Calculated properties

1. monoclinic Hf₄S₅TeSe₂ in Cm: MS2 (remark: doubtful: the gap is so narrow that the bands may be crossed or inverted) calculated band gap 0.11 eV
2. rhombohedral zinc silicon nitride (ZnSiN₂) in R3m, at a pressure of 9 GPa: GW (G₀W₀@PBE) calculated band gap 2.19 eV
3. monoclinic Mo₂S₃Se in P2₁/m: HSE calculated band gap 1.25 eV [experimental value: Mo2S3Se (alloy, P63/mmc): optical gap = 1.79 eV (1 layer, photoluminescence)]
4. rhombohedral manganese zinc telluride MnZnTe₂ in R3̄m, uniaxial [0001] strain of +1.6%: GGA-PBE calculated band gap 0.00 eV [experimental value: unstrained MnZnTe2 (alloy, F-43m): optical gap = 2.0 eV (UV-vis-NIR absorption edge)]
5. monoclinic ZrSSe in C2/m, under uniaxial strain of +1.5% in the [010] direction, other dimensions fixed: HSE06@PBE calculated band gap 1.27 eV [experimental value: ZrSSe (P-3m1): band gap = 1.46 eV (single crystal, n-type, approximate)]
6. CsSnCl₂Br perovskite in P4/mmm: SCAN calculated band gap 0.69 eV [experimental value: CsSnCl2Br (alloy, Pm-3m): band gap = 2.42 eV (diffuse reflectance)]
7. NaCl-type hafnium carbide, +2.25% shear, axes [001] and [110]: GGA-PBE calculated band gap 0.00 eV
8. cubic lead titanate, Pmmm prior to relaxation: LDA (VWN) calculated band gap 1.55 eV
9. B1 lithium chloride: GW (G₀W₀@LDA) calculated band gap 8.96 eV [experimental value: band gap = 9.4 eV (rock salt, mostly low-temperature values)]
10. cubic potassium hexachlorostannate (K₂SnCl₆) in Fm3̄m: HSE06@PBE calculated band gap 3.62 eV
11. tetragonal barium gallium zirconium oxide BaGa₂ZrO₆ in P4/mmm: HSE03 calculated band gap 2.58 eV
12. tetragonal strontium stannate in I4/mcm: r²SCAN calculated band gap 2.51 eV [experimental value: SrSnO3 (orthorhombic perovskite, Pnma): band gap = 4.27 eV (indirect)]
13. trigonal lead metaantimonate (PbSb₂O₆) in P3̄1m, (101̄0) plane strained biaxially by +0.8%: HSE06@PBE calculated band gap 3.29 eV [experimental value: unstrained PbSb2O6 (P-31m): band gap = 3.54 eV (powder, UV-vis diffuse reflectance)]
14. trigonal PbZrNAs in P3m1, at a pressure of 2 GPa: DFT-LDA calculated band gap 0.00 eV
15. orthorhombic tungsten molybdenum telluride WMo₃Te₈ in Imm2, (010) plane strained biaxially by +3%: rev-vdW-DF2 calculated band gap 0.48 eV
16. trigonal HgZn₃S₃Se in P3m1, uniaxial [11̄00] strain of +3%: GGA-PBEsol calculated band gap 0.75 eV